formula, symmetry, case, experiment, theory, remark, result
In2GaAlO6, "R3, rhombohedral", uniaxial strain ε = +2.25% along [0001], -, DFT (PBE), doubtful, m_h* (harmonic average over directions) 1.671 m₀
ZrSnS4, -, sheet, -, DFT-LDA, -, calculated smallest direct gap 0.675 eV
Fe3Pd, "R-3m, rhombohedral", -, -, DFT-LDA, -, net magnetic moment μ 2.0 μB/atom
Co4Ge7Si, C2, -1.5% uniaxial strain along [100], -, RPBE, -, average DOS within approximately ±0.4 eV of the Fermi level 0.419 states/eV per atom
delta-TiH2, Fm-3m, -, -, DFT (PBE), -, average DOS within approximately ±0.2 eV of the Fermi level 0.585 states/eV per atom; Fermi velocity averaged over the Fermi surface 1.878 10⁵ m/s
PtSn2, P-3m1, -, -, PBE+D3(BJ), -, lowest Γ-point phonon frequency excluding acoustic modes (imaginary reported as negative) 98.56 cm⁻¹
ZrMoPt4Si6, "Pm, monoclinic", "uniaxial strain ∥ [001]: +1.5%, transverse dimensions constant", -, DFT (PBEsol), -, average DOS within approximately ±0.4 eV of the Fermi level 0.290 states/eV per atom; energy difference ΔE with respect to the unstrained lattice 3.115 meV atom⁻¹; uniaxial stress (tension positive) 4.299 GPa
Sr2HfPbO6, "P4/mmm, tetragonal", -, -, DFT (PBE), -, mean atomic volume 15 Å3/atom
fluorite calcium difluoride, -, uniaxial strain ε = +1.5% along [110], "unstrained CaF2 (fluorite, Fm-3m): band gap = 12.2 eV (low temperature)", r2SCAN meta-GGA, -, calculated energy band gap 7.9 eV
Nb3Co4B7, Cmcm, -, "a = 3.202, b = 18.432, c = 8.917 Å (diffraction, on the paper's own axes)", DFT (PBE), -, unit-cell parameter a 3.205 Å; b-axis lattice constant 18.40 Å; c lattice constant 8.889 Å
SiGe, "P3m1, trigonal", -, -, DFT-LDA, -, Hill shear modulus 61.80 GPa; E_VRH 149.5 GPa; second-order elastic constant C11 176.1 GPa; second-order elastic constant C12 45.83 GPa; second-order elastic constant C13 35.50 GPa
Ag6ZnIn, "P4/mmm, tetragonal", uniaxial strain ε = -1.6% along [100], -, DFT (PBE), -, c lattice constant 8.364 Å; mass density 9.543 g/cm3; mean nearest-neighbour distance 2.884 Å; smallest first-neighbour distance of indium 2.934 Å; longest In bond length in the first coordination shell 3.018 Å; average transverse strain 0.707 %
In2GaN3, "P3m1, trigonal", shear strain of +3% between the [1-100] and [0001] directions, -, PBE0@PBE, -, calculated smallest direct gap 1.708 eV
AlB3N4, Imm2, at 1.5 GPa, -, GFN1-xTB (tight binding), doubtful: it relaxed to a cell whose proportions differ from the given one's by over 8%, m_h* (harmonic average over directions) 2.326 m₀
GaVO4 (gallium orthovanadate), "Pmc21, orthorhombic", -, -, DFT (PBEsol), doubtful, m_e* 2.55 m₀
Mn3TeO6 (trimanganese tellurate), "R-3, rhombohedral", (0001) in-plane biaxial strain of -2%, -, DFT (PBE), not the ground state, net magnetic moment μ 1.5 μB/atom